DFT results

Formula & Space group & System & Functional & Remark & Result & measured \\
\hline
Fe & I4/mmm & (001) plane strained biaxially by -1% & PBE & - & strain perpendicular to the (001) plane 0.790 % & - \\
Pd$_{2}$PbO$_{3}$ & Cmmm & - & LDA & - & density of states within about 0.2 eV of the Fermi energy 0.616 states/eV per atom & - \\
GaIn$_{3}$Te$_{4}$ & I422 & at p = 0.5 GPa & r2SCAN & - & lattice parameter a 8.398 angstrom; c-axis lattice parameter 7.156 angstrom; D$_{calc}$ 6.083 g/cm3; mean NN distance 3.008 angstrom; minimum distance from Ga to its nearest neighbors 3.554 angstrom; distance from gallium to the furthest atom in its first coordination sphere 3.578 angstrom & - \\
Cd$_{3}$Ba$_{3}$SiGe$_{2}$ & R32 & - & SevenNet-0 (machine-learned potential) & - & elastic constant C$_{44}$ 11.61 GPa; ν$_{VRH}$ 0.339; longitudinal acoustic velocity (polycrystalline average) 3.363 km s⁻¹; polycrystalline transverse sound velocity 1.658 km s⁻¹; Debye temperature from elastic constants 175.6 K & - \\
CuZnO2 & P-4m2 & - & r2SCAN+rVV10 & - & density of states within about 0.2 eV of the Fermi energy 0.376 states/eV per atom; mean Fermi velocity ⟨v$_{F}$⟩ 2.321 10⁵ m/s; near-E$_{F}$ spin polarization -92.01 %; maximum site-projected spin moment 0.620 μ_B & - \\
TiBeCTe & R3m & - & rev-vdW-DF2 & - & D$_{calc}$ 5.260 g/cm3; mean NN distance 2.044 angstrom; lattice parameter a 3.341 angstrom; c-axis lattice parameter 19.25 angstrom; average first-shell bond length around the Ti site 1.864 angstrom & - \\
Sn$_{5}$Si$_{3}$ & Cm & - & LDA & - & computed band gap E$_{g}$ 0.0 eV & - \\
Rb2KFeF6 & Fm-3m & - & TASK & - & maximum site-projected spin moment 4.344 μ_B & - \\
RuPtNi$_{2}$Ge$_{4}$ & Pm & - & MACE-MPA-0 (machine-learned potential) & - & polycrystalline shear modulus in the Voigt-Reuss-Hill approximation 51.03 GPa; VRH-averaged elastic modulus E 136.1 GPa; ν$_{VRH}$ 0.333; longitudinal acoustic velocity (polycrystalline average) 4.584 km s⁻¹; polycrystalline transverse sound velocity 2.292 km s⁻¹; Debye temperature from elastic constants 310.1 K & - \\
CuRbO & I4/mmm & - & PBEsol & - & enthalpy of formation -1.0 eV per atom & - \\
InP & P63mc & on the lattice of InAs & PBEsol & - & computed band gap E$_{g}$ 0.0 eV & InP (P63mc): band gap 1.42 eV (nanostructure, 300 K, photoluminescence) \\
ZnMg$_{3}$O$_{4}$ & C2/m & (001) plane strained biaxially by -1.2% & r2SCAN & - & computed band gap E$_{g}$ 4.2 eV & - \\
B2 HgMn & - & - & PBEsol & not the ground state; doubtful & polycrystalline shear modulus in the Voigt-Reuss-Hill approximation 20.90 GPa; VRH-averaged elastic modulus E 58.32 GPa; elastic constant C$_{11}$ 96.09 GPa; ν$_{VRH}$ 0.395 & - \\
CrMnSi2 & Pmn21 & on the lattice of TiMnSi2 & LDA & - & magnetic moment 0.7 μB per atom & - \\
SnO & - & isolated sheet, +4.8% uniaxial strain along the shortest lattice vector & LDA & doubtful & electron effective mass 0.80 m_e & - \\
NbW & Pm$\bar{3}$m & at p = 16 GPa & r2SCAN & without LO-TO splitting & maximum zone-center phonon frequency (no LO-TO splitting) 258 cm-1 & - \\
AlCo & P6$_{3}$/mmc & collinear AFM, moments changing sign from one (0001) plane to the next & PBEsol & - & magnetic moment 0.0 μB per atom & - \\
L12 Cu$_{3}$Au & - & - & PBE & - & average volume per atom 14 Å³ per atom & volume 13.08 Å³/atom (diffraction) \\
SiGe & P6$_{3}$/mmc & in the unit cell of SiSn & PBEsol & - & density of states within about 0.2 eV of the Fermi energy 0.554 states/eV per atom; polycrystalline shear modulus in the Voigt-Reuss-Hill approximation 15.55 GPa; VRH-averaged elastic modulus E 38.57 GPa; elastic constant C$_{11}$ 44.14 GPa; elastic constant C$_{12}$ 6.51 GPa; elastic constant C$_{13}$ 19.34 GPa & - \\
Al3Ta3N8 & P-6 & at 5 GPa & LDA & - & average volume per atom 13 Å³ per atom & - \\
GaAlCu$_{2}$O$_{4}$ & P$\bar{3}$m1 & - & PBE & - & D$_{calc}$ 5.510 g/cm3; mean NN distance 1.902 angstrom; lattice parameter a 2.951 angstrom; c-axis lattice parameter 11.50 angstrom; mean distance d$_{avg}$ of the 6 nearest atoms from the Al site 1.951 angstrom & - \\
NbTiO$_{4}$ & Cmmm & - & PBEsol & - & average volume per atom 11 Å³ per atom & - \\
h-BN & - & under uniaxial strain of -0.8% in the [11$\bar{2}$0] direction & GFN1-xTB (tight binding) & - & softest optical mode frequency at q = 0 (negative if unstable) 18.26 cm-1 & - \\
ZnAl2P2I2 & P1 & - & PET-MAD-S 1.6 (machine-learned potential) & - & average volume per atom 28 Å³ per atom & - \\
Ge$_{8}$SSe$_{7}$ & Pm & (001) plane strained biaxially by +2.4% & HSE06@PBE & - & computed band gap E$_{g}$ 1.5 eV & - \\
Ga$_{3}$ScMg$_{2}$O$_{8}$ & Cm & (001) plane strained biaxially by +1.5% & PBE & - & electron effective mass 0.29 m_e & - \\
Al$_{2}$PAs & R3m & (0001) plane strained biaxially by -1% & PET-OMat-S (machine-learned potential) & - & strain energy per atom 2.282 meV per atom; mean in-plane stress (negative in compression) -1.693 GPa & - \\
Al$_{3}$Mn$_{6}$ZrAs$_{3}$ & P$\bar{6}$m2 & - & PBE & - & density of states within about 0.4 eV of the Fermi energy 0.651 states/eV per atom; near-E$_{F}$ spin polarization 15.48 %; maximum site-projected spin moment 1.937 μ_B & - \\
TaYO$_{4}$ & I$\bar{4}$m2 & - & LDA & - & orientationally averaged effective hole mass (harmonic average) 2.886 m_e; polycrystalline shear modulus in the Voigt-Reuss-Hill approximation 29.69 GPa; VRH-averaged elastic modulus E 84.47 GPa; elastic constant C$_{11}$ 370.9 GPa; elastic constant C$_{12}$ 99.05 GPa & TaYO4 (P2/c): Young's modulus 182 GPa (film, nanoindentation) \\
AlGa$_{4}$As$_{5}$ & Imm2 & - & SevenNet-0 (machine-learned potential) & - & average volume per atom 24 Å³ per atom & - \\
In$_{2}$Cu & Fm$\bar{3}$m & - & LAK & - & average volume per atom 22 Å³ per atom & - \\
Ti$_{2}$ZrGeO$_{8}$ & Cm & under +3% shear between [100] and [010] & LDA & doubtful & orientationally averaged effective hole mass (harmonic average) 2.354 m_e & - \\